DD-RSH-CAM with spin-orbit coupling gives α-trizinc diphosphide (geometry optimized with r2SCAN) a calculated energy gap of 1.37 eV. Measurements on it find a band gap of 1.5 eV (tetragonal, direct).
RPBE predicts that bcc Fe (space group Im-3m) has a volume of 11.7 A^3/atom. As measured, it has a volume of 11.70 Å³/atom (8 K, diffraction).
MS2 gives melilite-type dicalcium magnesium disilicate a calculated minimum direct band gap of 5.37 eV.
revPBE+D3 gives hexagonal FeGe (space group P6/mmm) (remark: in its own antiferromagnetic order) a magnetic moment per atom of 0.00 μB per atom. Experimentally, FeGe (cubic B20, P213) has a saturation moment per atom of 0.5 μB.
r2SCAN meta-GGA gives gadolinium monosilicide (space group Pnma, no. 62) a formation energy per atom of -0.84 eV/atom.
optB88-vdW gives indium monoarsenide (remark: without LO-TO splitting) a highest optical phonon frequency at Γ of 201 cm^-1. In experiments on InAs (F-43m), the highest zone-centre phonon is 218.7 cm⁻¹ (zinc blende, 300 K, micro-Raman backscattering).
rev-vdW-DF2 predicts that Mn3Al2Si3O12 (space group Ia-3d, no. 230) has a shear modulus (isotropic average) of 84.0 GPa, a polycrystalline Young's modulus E of 216 GPa, an effective isotropic Poisson ratio of 0.283, a C11 of 284 GPa, a C12 of 106 GPa and a C13 of 106 GPa. When it is measured, the shear modulus is 93.35 GPa (garnet, 298 K, Hill average from single-crystal constants, resonance), the Poisson's ratio is 0.274 (garnet, single crystal, 298 K, Hill average of single-crystal constants, resonance), the C11 is 310 GPa (295 K, Brillouin scattering) and the C12 is 113.5 GPa (spessartite, garnet, single crystal, 298 K, 95 mol% spessartite).
r2SCAN0 predicts that gadolinium orthovanadate (space group I4_1/amd, no. 141) has a spin moment per Gd atom of 6.92 Bohr magnetons.